When a sulfur dopant on an oxygen site (SO) (site 7 of 9) in O9Sc4Y2 [No. 8] (with 3.7% sulfur) is calculated with HSE12s, the theoretical largest energy gap near the Fermi level is 4.556 eV and the theoretical energy separation between the highest filled and lowest empty states is 4.556 eV. When a zirconium dopant on a magnesium site (ZrMg) in cubic GeMg2 (sublattice concentration 1/16) is calculated with HSE03 (remark: doubtful: the moment doesn't fit the electron count, so bands are partly filled on this k-mesh), the theoretical largest energy gap near the Fermi level is 0.491 eV, the theoretical energy separation between the highest filled and lowest empty states is 0.000 eV, the total spin magnetic moment of the cell is 0.750 Bohr magnetons and the largest local magnetic moment (spin contribution) is 0.335 Bohr magnetons. Experiment gives undoped GeMg2 (Fm-3m) a band gap of 0.74 eV (extrapolated to 0 K). We ran HSE06 on rock-salt PbSe [Fm-3m] and found that its theoretical largest energy gap near the Fermi level is 0.830 eV and its theoretical energy separation between the highest filled and lowest empty states is 0.830 eV. In the lab, PbSe (Fm-3m) shows a band gap of 0.27 eV (powder, diffuse reflectance). We ran revM06 on a selenium dopant on an oxygen site (SeO) in H4CdCN2OCl2 [No. 2] (sublattice concentration 1/4) and found that its theoretical largest energy gap near the Fermi level is 5.567 eV and its theoretical energy separation between the highest filled and lowest empty states is 5.567 eV. When an indium dopant on a cadmium site (InCd) (next to 4 Te) in Cd4SeTe4Zn [No. 119] (sublattice concentration 1/20) is calculated with HSE06, the theoretical largest energy gap near the Fermi level is 1.291 eV and the theoretical energy separation between the highest filled and lowest empty states is 0.000 eV. We ran HSE06 on Cu3NbS2Te2 [Cmm2] and found that its theoretical largest energy gap near the Fermi level is 1.720 eV and its theoretical energy separation between the highest filled and lowest empty states is 1.720 eV. When a neutral H interstitial in Na2LiIrCl6 [R3] (40-atom cell) is calculated with r²SCAN, the theoretical largest energy gap near the Fermi level is 1.739 eV and the theoretical energy separation between the highest filled and lowest empty states is 0.727 eV. When Al2As2Ga3Sb3 [No. 119] is calculated with HSE06, the theoretical largest energy gap near the Fermi level is 0.881 eV and the theoretical energy separation between the highest filled and lowest empty states is 0.881 eV.